First-principles data

Sn2GeSiO8 (#65), uniaxial strain ε = +1.5% along [010] | SevenNet-l3i5+D3(BJ) (machine-learned potential) | volume 10.6 A^3/atom
LiCuBi2S6 (#146), +2.4% biaxial strain parallel to (0001) | DFT-PBE | volume 23.1 A^3/atom
Pt2PdNiSi4 (Pm), at 15 GPa | DFT-PBE | density of states within about 0.2 eV of the Fermi energy 0.268 states/eV per atom
P2TeO8 (Pnnm), +4.5% biaxial strain in the (001) plane, other dimensions held | DFT-PBE | average nearest-neighbor distance 1.593 Å | minimum distance from O to its nearest neighbors 1.460 Å | distance from O to its farthest first-shell neighbor 1.623 Å
Mg (#229) | PBE+D3(BJ) | density of states within about 0.2 eV of the Fermi energy 0.409 states/eV per atom | elastic modulus C11 39.52 GPa | elastic modulus C12 39.59 GPa | elastic modulus C44 35.85 GPa
SrHfO3 (#160), under an applied pressure of 10 GPa | GW (G0W0 from PBE) | calculated minimum vertical band gap 5.934 eV; vs measured: SrHfO3 (Pnma): band gap = 6.1 eV (film, spectroscopic ellipsometry)
GaAlAsSb (#156), -1% biaxial strain parallel to (0001) | hybrid DFT (HSE06) | calculated minimum vertical band gap 1.200 eV
TaRuO4 (Cmmm), on the lattice of TaNbO4 | DFT-PBEsol | calculated bandgap 0.00 eV
FeI2 (#164), uniaxial strain ε = +1% along [11-20] | r2SCAN+rVV10 | volume 31.3 A^3/atom
NaCl-type SnTe | hybrid DFT (HSE06) (remark: doubtful: the cell's symmetry or starting geometry may have kept it from a lower structure) | calculated minimum vertical band gap 0.385 eV; vs measured: band gap = 0.3 eV (NaCl type)
In5Sb4Bi (#160), uniaxial strain ε = +2.25% along [0001] | PET-OMAD-S+D3(BJ) (machine-learned potential) | volume 34.4 A^3/atom
IrCo3Si4 (#146) | MACE-MPA-0 (machine-learned potential) | volume 11.5 A^3/atom